At the DFT-PBEsol level, Ti2NbAl5 (space group I4/mmm) shows a volume of 15.7 Å³ per atom.
Experiment gives unstrained Ag3In (Pm-3m) a volume of 17.79 Å³/atom (diffraction). According to DFT-PBEsol, alpha′-Ag3In (space group Pm-3m) (+0.5% uniaxial strain along [111]) (remark: doubtful: the k-mesh, or the interpolation on it, may be too coarse) has a volume of 17.8 Å³ per atom.
In experiments on Cu3AsS4 (Pmn21), the volume is 18.46 Å³/atom (diffraction). At the DFT-r2SCAN level, Cu3AsS4 (space group P-43m) shows a volume of 18.2 Å³ per atom.
According to PET-OMat-S (machine-learned potential), SrAl2S4 (space group I422) has a volume of 24.0 Å³ per atom.
According to r2SCAN-L, Sr2Ga3Al (space group P-6m2) has a volume of 25.9 Å³ per atom.
According to r2SCAN+rVV10, Ru2Rh4In5Ga (space group I4mm) has a volume of 15.8 Å³ per atom.
At the DFT-PBEsol level, BaSrAg2P2 (space group P-3m1) (-1.2% biaxial strain in the (0001) plane) shows a volume of 23.6 Å³ per atom.
Experiment gives unstrained In2O3 (R-3c) a volume of 12.61 Å³/atom (diffraction). According to PBE0, In2O3 (space group C2/m) (+3% uniaxial strain along [100]) has a volume of 12.4 Å³ per atom.
At the DFT (LDA) level, Mo3CP2 (space group R32) shows a volume of 12.6 Å³ per atom.
At the DFT-PBEsol level, Rb2PdF3Br (space group Amm2) shows a volume of 22.4 Å³ per atom.
At the Stillinger-Weber (force field) level, Cd3Zn2SSe4 (space group R3m) shows a volume of 25.0 Å³ per atom.
At the r2SCAN+D3(BJ) level, In2TeMoO8 (space group Cmmm) shows a volume of 12.2 Å³ per atom.